PET-MAD-S 1.6 (machine-learned potential) run on Pt4SiPb3 in Pm, No. 6 (remark: doubtful: it relaxed to a cell whose proportions differ from the given one's by over 8%; without LO-TO splitting) finished: highest optical phonon frequency at Γ = 354 1/cm
DFT-HSE06 run on Bi2Te3, nanosheet finished: calculated energy band gap = 1.56 eV
r2SCAN+D3(BJ)-ATM run on wurtzite ZnS (remark: without LO-TO splitting) finished: highest optical phonon frequency at Γ = 345 1/cm; vs experiment: ZnS (F-43m): highest zone-centre phonon 277.5 cm⁻¹ (16 K, Raman scattering)
DFT (LDA) run on Ta3NbC4 in P2/c finished: density of electronic states g(E) within roughly 0.4 eV on either side of the Fermi level = 0.321 states/eV per atom
MACE-MPA-0 (machine-learned potential) run on CsCoCl3 in R-3m (remark: not the ground state) finished: mean atomic volume = 27.4 Å³/atom; vs experiment: CsCoCl3 (P63/mmc): volume 27.09 Å³/atom (diffraction)
PET-OMat-S (machine-learned potential) run on PdAu2InSn in P3m1 finished: lowest q = 0 optical phonon frequency ν_opt (minus sign if imaginary) = 30.75 1/cm
DFT-PBE run on CdZn7Te8 in R3m, +2% biaxial strain in the (0001) plane, other dimensions held finished: conduction-band effective mass = 0.06 m₀
DFT (LDA) run on HfSn3S8, nanosheet finished: VBM depth below vacuum = 6.80 eV
HSE06@PBE run on β-quartz SiO2, under uniaxial strain of +2.4% in the [1-100] direction, other dimensions fixed finished: calculated Eg^dir = 7.480 eV; vs experiment: unstrained SiO2 (P42/mnm): optical gap 8.75 eV (single crystal, 290 K, optical absorption threshold)
PET-OMat-S (machine-learned potential) run on tetragonal BaO2 in I4/mmm, +1% uniaxial strain along [100] finished: mean atomic volume = 17.3 Å³/atom; vs experiment: unstrained BaO2 (I4/mmm): volume 16.33 Å³/atom (diffraction)
DFT-PBE run on Y3InGa3AlN8 in Pm, No. 6, under uniaxial strain of +2% in the [001] direction finished: distance from In to its farthest first-shell neighbor = 2.203 Å, avg. transverse strain εT = -0.741 %
r2SCAN+D3(BJ) run on YNbSe2Te2 in P-6m2, No. 187 finished: ΔEf = -0.93 eV/atom